DFT results

compound & space group & system & theory & remark & result & measured \\
\hline
Al5As3Sb2 & Imm2 & - & SevenNet-0 (machine-learned potential) & - & cell volume per atom 25.9 Å3/atom & - \\
Li & Im-3m & - & PET-OMat-S (machine-learned potential) & - & polycrystalline shear modulus in the Voigt-Reuss-Hill approximation 3.77 GPa; Hill-averaged Young's modulus 10.32 GPa; elastic constant C$_{11}$ 13.96 GPa; elastic constant C$_{12}$ 12.72 GPa; elastic constant C$_{44}$ 9.79 GPa & shear modulus 4.3 GPa (bcc), Young's modulus 11.7 GPa (bcc), C11 13.42 GPa (bcc, single crystal, 298 K), C12 11.44 GPa (bcc, single crystal, 298 K), C44 8.8 GPa (300 K) \\
hcp aluminum & P6$_3$/mmc, hexagonal & - & rSCAN & - & cell volume per atom 16.1 Å3/atom & Al (Fm-3m): volume 16.60 Å³/atom (diffraction) \\
ordered PdNiSi$_{0.5}$Ge$_{1.5}$ & Pm, monoclinic & +3.6% biaxial strain in the (001) plane & PBEsol & - & cell volume per atom 14.7 Å3/atom & - \\
TaSiC$_2$ & P3m1, trigonal & - & LAK & - & mean density of states in a window of roughly ±0.2 eV centred on E$_F$ 0.237 states/eV per atom & - \\
hcp copper & - & - & LDA & - & mean density of states in a window of roughly ±0.2 eV centred on E$_F$ 0.314 states/eV per atom; avg. Fermi velocity v$_F$ 9.802 10⁵ m/s & - \\
Li4Cl3Br & C2/m & - & PBEsol & doubtful & hole effective mass (harmonic mean over directions) 1.026 m0 & - \\
ordered Hf$_{0.75}$Zr$_{0.25}$Se$_2$ & - & sheet, +6% uniaxial strain along a shortest lattice vector, other dimensions held & PBE & - & ionization energy 5.70 eV & - \\
WMoTe4 & P-6m2 & at 4.5 GPa & GW (G0W0@PBE) & - & calculated band gap 0.75 eV & - \\
ordered NaTa$_{0.5}$Nb$_{0.5}$O$_3$ & Fm$\bar{3}$m, cubic & - & PBE & - & polycrystalline shear modulus in the Voigt-Reuss-Hill approximation 107.6 GPa; Hill-averaged Young's modulus 271.1 GPa; elastic constant C$_{11}$ 420.6 GPa; elastic constant C$_{12}$ 71.93 GPa; elastic constant C$_{44}$ 77.09 GPa & - \\
AuZn$_2$ & I4/mmm, tetragonal & - & LAK & - & calculated band gap 0.00 eV & - \\
Ta$_2$WCo$_9$ & R3m, rhombohedral & -0.75% uniaxial strain along [11-20] & EAM (force field) & - & strain-induced change in total energy 0.259 meV per atom; axial stress under uniaxial loading (tensile positive) -1.032 GPa & - \\
ordered Mg$_{0.5}$Cd$_{1.5}$CuO$_3$ & P3m1, trigonal & - & WC & - & formation energy per atom -1.19 eV atom⁻¹ & - \\
RbAlPBr & Cc, monoclinic & - & PBE+D3(BJ) & - & m$_e$* 0.30 m0 & - \\
AlBSb$_2$ & P$\bar{4}$m2, tetragonal & - & PBE & doubtful: the gap is so narrow that the bands may be crossed or inverted & calculated direct band gap 0.085 eV & - \\
RhAgCu$_4$ & Cm, monoclinic & - & PET-OMat-S (machine-learned potential) & - & softest optical mode frequency at q = 0 (negative if unstable) 114.9 cm⁻¹ & - \\
Sn2Si3Ge5 & I-4m2 & -0.8% uniaxial strain along [110] & SevenNet-l3i5 (machine-learned potential) & - & cell volume per atom 24.5 Å3/atom & - \\
W$_2$Mo$_2$BP & P2$_1$, monoclinic & - & PET-MAD-S 1.6 (machine-learned potential) & - & cell volume per atom 14.0 Å3/atom & - \\
Ca$_2$SnTiO$_6$ & Pmm2, orthorhombic & - & SevenNet-l3i5 (machine-learned potential) & without LO-TO splitting & highest phonon wavenumber at q = 0 (without LO–TO splitting) 751 cm⁻¹ & - \\
Sr$_2$CoWS$_6$ & Fm$\bar{3}$m, cubic & at 8 GPa & LDA & doubtful & mean density of states in a window of roughly ±0.2 eV centred on E$_F$ 0.535 states/eV per atom; spin polarisation in the vicinity of the Fermi level -6.22 % & - \\
Hg4PbSiP4 & Amm2 & - & PBEsol & doubtful: the cell's symmetry or starting geometry may have kept it from a lower structure & cell volume per atom 23.3 Å3/atom & - \\
TaWS$_3$Te & P3m1, trigonal & - & PBE & doubtful: it includes the strain energy of another functional's geometry & formation energy per atom -0.73 eV atom⁻¹ & - \\
CaHfNi$_2$C$_2$ & P$\bar{4}$m2, tetragonal & -3% biaxial strain in the (001) plane, other dimensions held & PBE & - & mean density of states in a window of roughly ±0.2 eV centred on E$_F$ 0.421 states/eV per atom; strain-induced change in total energy 35.44 meV per atom; average in-plane normal stress (+ tensile, − compressive) -13.77 GPa & - \\
CsPbBr$_2$I & P4/mmm, tetragonal & +0.8% biaxial strain in the (100) plane & PBE+D3 & - & calculated direct band gap 1.386 eV & - \\